Calculated properties

Calculations on HgCr2S4 (Fd-3m) with HSE yield a max. atomic spin moment m_s of 3.042 μ_B. In experiments on it, the ordered moment is 2.7 μB (for Cr, 1.5 K, neutron powder diffraction).
Calculations on CdCr2S4 thiospinel with GGA-PBEsol yield a max. atomic spin moment m_s of 2.740 μ_B. Experimentally, CdCr2S4 (Fd-3m) has an ordered moment of 3 μB (normal cubic spinel, single crystal, for Cr, 2 K, SQUID magnetometry).
With PBE+U, we obtain for Mg3Co3MnO8 (R-3m) a max. atomic spin moment m_s of 3.130 μ_B.
With rev-vdW-DF2, we obtain for MnTiO2Br2 (#25) (+1% equibiaxial strain in (001)) a max. atomic spin moment m_s of 4.305 μ_B, an energy relative to the unstrained structure of 1.825 meV atom⁻¹ and an average in-plane stress (tensile positive) of 1.653 GPa.
Calculations on ilmenite-type MnSnO3 with PBEsol+U yield a max. atomic spin moment m_s of 4.622 μ_B.
With PBEsol+U, we obtain for a two-dimensional crystal of MnFeI4 (remark: not the ground state) a max. atomic spin moment m_s of 4.554 μ_B.
With GGA-PBE, we obtain for a two-dimensional crystal of ordered VSe1.5Te0.5 a max. atomic spin moment m_s of 0.962 μ_B.
With GGA-PBEsol, we obtain for Bi2RuFeO6 (#146) a max. atomic spin moment m_s of 3.599 μ_B.
Calculations on TaVSe5 (#107) with GGA-PBEsol (remark: doubtful) yield a max. atomic spin moment m_s of 0.162 μ_B.
Calculations on AgCrTe2 (R3m) (+1% biaxial strain in the (0001) plane) with revPBE+U yield a max. atomic spin moment m_s of 3.647 μ_B.
Calculations on AgRh3Fe2O8 (R3m) with PBE+U yield a max. atomic spin moment m_s of 4.210 μ_B.
With PBE+U, we obtain for alpha-BiFeO3 a max. atomic spin moment m_s of 4.220 μ_B. As measured, it has an ordered moment of 4.11 μB (rhombohedrally distorted perovskite, single crystal, for Fe).
Calculations on NaLiMn4S8 (#216) (at p = 5 GPa) with GGA-PBEsol yield a max. atomic spin moment m_s of 2.446 μ_B.
With DFT-LDA, we obtain for CaFe2Si4O12 (#5) (remark: not the ground state) a max. atomic spin moment m_s of 4.007 μ_B.
Calculations on Nb4VN5 (#139) with HSE yield a max. atomic spin moment m_s of 1.560 μ_B.
With GGA-PBE, we obtain for Hf2TiVO8 (C2/m) (-1.6% biaxial strain in the (001) plane) a max. atomic spin moment m_s of 0.938 μ_B.
With revPBE, we obtain for Li3FeF6 (R-3) a max. atomic spin moment m_s of 4.134 μ_B.
Calculations on BaCaV2O6 (#187) with GGA-PBE yield a max. atomic spin moment m_s of 0.249 μ_B.
With HSE03, we obtain for Na2VAlO4 (#12) (FM ordering) a max. atomic spin moment m_s of 1.556 μ_B.
With HSE, we obtain for Ti3VO8 (Cm) (+1% biaxial strain in the (001) plane) a max. atomic spin moment m_s of 0.764 μ_B.
With r²SCAN, we obtain for Ba2SrV2O6 (#139) a max. atomic spin moment m_s of 1.830 μ_B.
With r²SCAN, we obtain for NaCrSe2 (#166) a max. atomic spin moment m_s of 3.174 μ_B. Measurements on it find an ordered moment of 2.3 μB (for Cr, neutron diffraction).
Calculations on BaSrNiO3 (Imm2) with GGA-PBEsol yield a max. atomic spin moment m_s of 0.126 μ_B.
Calculations on Ca5Co2Cd (I4/mcm) with GGA-PBE yield a max. atomic spin moment m_s of 1.250 μ_B.
Calculations on In2VCS (#187) with HSE yield a max. atomic spin moment m_s of 1.475 μ_B.
With RPBE, we obtain for Eu4Ag3InAs4 (#187) (at p = 1 GPa) a max. atomic spin moment m_s of 7.142 μ_B.
Calculations on Rb2VGe3O9 (#176) with PBE+U yield a max. atomic spin moment m_s of 1.000 μ_B.
With r²SCAN, we obtain for corundum-type Cr2O3 a max. atomic spin moment m_s of 2.748 μ_B. In the lab, it shows an ordered moment of 2.8 μB (for Cr, 4.2 K).
With PBE+U, we obtain for ZnFeAlO4 (#74) a max. atomic spin moment m_s of 4.300 μ_B.
Calculations on Bi2CoNiO6 (C2/c) with PBE+U yield a max. atomic spin moment m_s of 1.750 μ_B.
With GGA-PBEsol, we obtain for Mn3O4 (#43) (-2.4% axial strain along [001] at fixed cross-section) (remark: doubtful: differences from other cells or methods may come from unequal k-meshes, smearings or other settings) a max. atomic spin moment m_s of 3.514 μ_B. Experiment gives unstrained Mn3O4 (hausmannite, I41/amd) an ordered moment of 3.25 μB (for Mn, 4.7 K, octahedral B' site).
Calculations on Ge2VBiS5 (#156) (at p = 6 GPa) with LDA+U yield a max. atomic spin moment m_s of 2.012 μ_B.